orthorhombic BST 50/50 (BaSrTi2O6) (Amm2), +0.75% uniaxial strain along [001] by PBE → mean atomic volume 13 A^3/atom
Zr5Ge3 (P63/mcm), +2% uniaxial strain along [0001] by SevenNet-0 (machine-learned potential) → mean atomic volume 20 A^3/atom
TaTi3Si3Ge (Pm) by PET-OMAD-S (machine-learned potential) → mean atomic volume 15 A^3/atom
orthorhombic PbSnSSe (Amm2), at 6 GPa by GLLB-SC → calculated lowest direct band-gap energy E_dir 1.046 eV
tetragonal W2MnFe (P4/mmm), on the lattice of V2MnFe by LDA → density of states N(E) averaged over approximately E_F ± 0.2 eV 1.140 states/eV per atom, electron spin polarization in an energy window around E_F 26.56 %, max. atomic spin moment m_s 1.281 μB
monoclinic NbTiV2O8 (Pm) by PBE → average Nb-site bond length (6 nearest neighbors) 1.992 Å
orthorhombic SrHgPCl (Pmm2) by MACE-MPA-0 (machine-learned potential) → modulus of rigidity (Hill average) 9.44 GPa, aggregate Young's modulus Y (VRH) 24.82 GPa, Poisson's ratio ν_H in the Hill approximation 0.314, longitudinal wave speed c_L in a polycrystal 2.674 km s⁻¹, transverse elastic wave velocity in the polycrystal 1.392 km s⁻¹, Debye temperature (elastic) 148.9 K
tetragonal SnPbSi2Ge4 (I-4), -1% biaxial strain in the (001) plane by r2SCAN → out-of-plane strain ε_⊥ for the (001) orientation 0.785 %
orthorhombic NaY2CuS4 (Cmcm) by r²SCANh → calculated lowest direct band-gap energy E_dir 1.844 eV
monoclinic Cr3MnSe4 (P2/m), +3.6% uniaxial strain along [100] by HSE06 → max. atomic spin moment m_s 4.318 μB
monoclinic GaAl7N8 (Cm) by PBEsol → mean atomic volume 11 A^3/atom
cubic copper (Cu) (Fm-3m) by PBE → stiffness matrix element C44 78.28 GPa; vs observed: C44 = 75.7 GPa (fcc)
monoclinic Th2N2BrCl (P2_1/m) by PBEsol (remark: doubtful) → orientationally averaged effective hole mass (harmonic average) 1.121 m_0
monoclinic MnMgCl2Br2 (C2/m) by rVV10 → modulus of rigidity (Hill average) 10.97 GPa, aggregate Young's modulus Y (VRH) 28.36 GPa, max. atomic spin moment m_s 4.351 μB
rock-salt YS (Fm-3m) by PBEsol → mean atomic volume 20 A^3/atom; vs observed: volume = 20.65 Å³/atom (diffraction)
rhombohedral TiVO3 (R-3), -1% biaxial strain in the (11-20) plane by PET-OMat-S (machine-learned potential) → mean atomic volume 11 A^3/atom
orthorhombic NaLaHf2O6 (Amm2) by MACE-MPA-0 (machine-learned potential) → mean atomic volume 14 A^3/atom
LiCdF3 (Pm-3m) by LDA → lowest zone-centre optic mode frequency (negative when imaginary) -47.13 cm^-1, relative permittivity ε_r (electronic contribution, averaged over directions) 3.389, orientationally averaged refractive index in the long-wavelength limit 1.841, Δn (n_e − n_o) 0.000
MnP-type iron(III) phosphide by PET-OMat-S (machine-learned potential) → mean atomic volume 11 A^3/atom; vs observed: volume = 11.80 Å³/atom (diffraction)
orthorhombic TiGeO4 (Cmmm) by PBE → compression modulus 201 GPa
hexagonal Cu2ScAlO4 (P-6m2) by LDA → m_e* 0.64 m_0
cubic metallic silver (Ag) (Fm-3m) by PBE → mean atomic volume 18 A^3/atom; vs observed: volume = 16.87 Å³/atom (diffraction)
ZrSSe, sheet, on the lattice of PtSSe by PBE (remark: doubtful) → electron affinity χ 5.3 eV
hexagonal Na2KTe3 (P-62m) by SevenNet-l3i5 (machine-learned potential) → compression modulus 20 GPa
orthorhombic YSc2In2N5 (Imm2) by SevenNet-l3i5 (machine-learned potential) → compression modulus 168 GPa
Pb2TiMnO6 (P4/mmm), -2% biaxial strain in the (001) plane by PBE → mean atomic volume 12 A^3/atom
tetragonal GaAlBi2 (P-4m2), on the lattice of GaAlSb2 by HSE06 → calculated band gap 0.0 eV
rhombohedral lithium metaniobate (R3c), -1.5% biaxial strain in the (11-20) plane by GLLB-SC (remark: doubtful) → orientationally averaged effective hole mass (harmonic average) 2.291 m_0
B1 zirconium(IV) carbide by LDA → density of states N(E) averaged over approximately E_F ± 0.2 eV 0.151 states/eV per atom, mean Fermi speed 5.631 10⁵ m/s
WMoO6 (P4mm), -2% biaxial strain in the (001) plane by MACE-MPA-0 (machine-learned potential) → strain-induced change in total energy 13.46 meV/atom, mean in-plane normal stress in the tension-positive convention -7.176 GPa
Co3PdSi8 (C2/m) by PET-OMat-S (machine-learned potential) → mean atomic volume 14 A^3/atom
cubic cadmium dichloride (CdCl2) (Fm-3m) by PBE (remark: doubtful: it includes the strain energy of another functional's geometry) → ΔE (vs. R-3m phase) 219.3 meV/atom